KZnLuH6 (No. 156) by r2SCAN (remark: doubtful: it relaxed to a cell whose proportions differ from the given one's by over 8%) => volume 11.1 Å³ per atom
delta-HfN, (001)-plane biaxial strain: -1.2% by optB88-vdW => volume 11.3 Å³ per atom [observed: unstrained HfN (Fm-3m): volume 11.53 Å³/atom (diffraction)]